With HSE06+D3, we obtain for a 2D slab of GeP (germanium phosphide) (two monolayers in the same orientation, phosphorus above germanium) a lattice constant a of 3.616 angstrom, a mean nearest-neighbor separation of 2.333 angstrom, a thickness between the outermost atoms of 12.39 angstrom and a center-to-center interlayer distance of 7.864 angstrom. Calculations on LiBC in P63/mmc with DFT (r2SCAN) yield a lattice constant a of 2.740 angstrom, a length of lattice vector c of 6.990 angstrom, a ρ of 2.175 g cm⁻³, a mean nearest-neighbor separation of 1.840 angstrom and a mean nearest-neighbour (NN) distance of lithium for a coordination number of 12 of 2.357 angstrom. In the lab, it shows a = 2.751, c = 7.055 Å (hexagonal layered, ordered B-C layers, 300 K, x-ray powder diffraction). Calculations on Ir3Si2 in P-3m1 with DFT (r2SCAN) yield a lattice constant a of 3.985 angstrom, a length of lattice vector c of 5.154 angstrom, a ρ of 14.82 g cm⁻³, a mean nearest-neighbor separation of 2.415 angstrom and a mean nearest-neighbour (NN) distance of silicon for a coordination number of 8 of 2.488 angstrom. Experimentally, Ir3Si2 (hexagonal, P63/mmc) has a density of 15.22 g/cm³. Calculations on GaZnNi2Pd2Hf2 in P-4m2 (2/2 superlattice) with DFT (r2SCAN) (remark: doubtful: the k-mesh, or the interpolation on it, may be too coarse) yield a lattice constant a of 4.396 angstrom and a length of lattice vector c of 12.34 angstrom. With DFT (r2SCAN), we obtain for Pd3Cd in P63/mmc a lattice constant a of 5.634 angstrom, a length of lattice vector c of 4.630 angstrom, a ρ of 11.26 g cm⁻³, a mean nearest-neighbor separation of 2.802 angstrom and a mean nearest-neighbour (NN) distance of palladium for a coordination number of 12 of 2.822 angstrom. Calculations on Ga2NiCo2CuFe2 in P-4m2 with DFT-PBEsol yield a lattice constant a of 3.677 angstrom, a length of lattice vector c of 6.724 angstrom, a ρ of 8.975 g cm⁻³, a mean nearest-neighbor separation of 2.482 angstrom and a mean nearest-neighbour (NN) distance of gallium for a coordination number of 12 of 2.527 angstrom. With DFT-PBEsol, we obtain for PbAg2S3 in Cmc2_1 a lattice constant a of 12.36 angstrom, a unit-cell edge length b of 7.078 angstrom, a length of lattice vector c of 6.728 angstrom, a ρ of 5.857 g cm⁻³, a mean nearest-neighbor separation of 2.486 angstrom and a mean nearest-neighbour (NN) distance of sulfur for a coordination number of 4 of 2.517 angstrom. Calculations on TiNb in Pmmn with DFT (r2SCAN) yield a lattice constant a of 3.324 angstrom, a unit-cell edge length b of 4.714 angstrom, a length of lattice vector c of 8.969 angstrom, a ρ of 6.654 g cm⁻³, a mean nearest-neighbor separation of 2.753 angstrom and a mean nearest-neighbour (NN) distance of niobium for a coordination number of 8 of 2.822 angstrom. Calculations on B8 aluminum arsenide with DFT (r2SCAN) yield a lattice constant a of 3.755 angstrom, a length of lattice vector c of 5.918 angstrom, a ρ of 4.684 g cm⁻³, a mean nearest-neighbor separation of 2.625 angstrom and a mean nearest-neighbour (NN) distance of arsenic for a coordination number of 6 of 2.625 angstrom. Measurements on AlAs (F-43m) find a density of 3.7 g/cm³. Calculations on MnRb2Br4 in I4/mmm with DFT-PBEsol (remark: not the ground state) yield a lattice constant a of 5.279 angstrom, a length of lattice vector c of 16.76 angstrom, a ρ of 3.879 g cm⁻³, a mean nearest-neighbor separation of 2.855 angstrom and an avg. NN distance (Br) of 2.638 angstrom. Calculations on NiLaGe2 in Cmcm with DFT (r2SCAN) yield a lattice constant a of 4.325 angstrom, a unit-cell edge length b of 16.86 angstrom, a length of lattice vector c of 4.240 angstrom, a ρ of 7.366 g cm⁻³, a mean nearest-neighbor separation of 2.576 angstrom and a mean nearest-neighbour (NN) distance of nickel for a coordination number of 5 of 2.408 angstrom. With DFT (r2SCAN), we obtain for beta-AuTi3 in Pm-3n a lattice constant a of 5.087 angstrom, a ρ of 8.593 g cm⁻³, a mean nearest-neighbor separation of 2.618 angstrom and a mean nearest-neighbour (NN) distance of gold for a coordination number of 12 of 2.844 angstrom. Measurements on AuTi3 (Pm-3n) find a = 5.089 Å (A15). With r²SCAN+D3(BJ), we obtain for a 2D slab of Ti2PSe2 (two monolayers in the same orientation, selenium above titanium) a lattice constant a of 3.502 angstrom, a mean nearest-neighbor separation of 2.501 angstrom, a thickness between the outermost atoms of 15.02 angstrom and a center-to-center interlayer distance of 9.073 angstrom. Calculations on CdTlAu2Sc4 in P4/mmm (2/2 superlattice) with DFT (r2SCAN) (remark: doubtful: the k-mesh, or the interpolation on it, may be too coarse) yield a lattice constant a of 3.393 angstrom and a length of lattice vector c of 29.04 angstrom. Calculations on fluorite-type nickel disilicide with DFT (r2SCAN) yield a lattice constant a of 5.386 angstrom, a ρ of 4.883 g cm⁻³, a mean nearest-neighbor separation of 2.332 angstrom and a mean nearest-neighbour (NN) distance of silicon for a coordination number of 4 of 2.332 angstrom. As measured, NiSi2 (Fm-3m) has a = 5.406 Å (cubic) and a density of 4.84 g/cm³ (C1 (CaF2 type)). With DFT (r2SCAN), we obtain for SnHgSr2 in P4/mmm a lattice constant a of 5.687 angstrom, a length of lattice vector c of 4.020 angstrom, a ρ of 6.316 g cm⁻³, a mean nearest-neighbor separation of 3.482 angstrom and a mean nearest-neighbour (NN) distance of strontium for a coordination number of 8 of 3.482 angstrom.